Fe6Co3PdNi2 [P4/mmm] by DFT (PBEsol) → transverse acoustic velocity v_T in polycrystalline form 2.776 km/s, elastic-constant Debye temperature T_D 413.5 K
InGa3AsP3 [Amm2] by DFT (PBEsol) → transverse acoustic velocity v_T in polycrystalline form 3.049 km/s, elastic-constant Debye temperature T_D 359.9 K
Ti-Ru-Zn compound Ti3RuZn2 [I4/mmm], I4/mmm order with 67% unlike pairs by PET-OMat-S (machine-learned potential) → transverse acoustic velocity v_T in polycrystalline form 2.421 km/s, elastic-constant Debye temperature T_D 327.4 K
MgTiO3 (magnesium titanate) [Cmcm], on the lattice of MgSiO3 by DFT (PBEsol) → transverse acoustic velocity v_T in polycrystalline form 5.184 km/s, elastic-constant Debye temperature T_D 859.5 K; vs lab value: unstrained MgTiO3 (R-3): Debye temperature 687 K (from elastic constants, from the density and sound velocities measured by Liebermann); unstrained MgTiO3 (ilmenite structure, R-3): transverse speed of sound 4.49 km/s (polycrystal)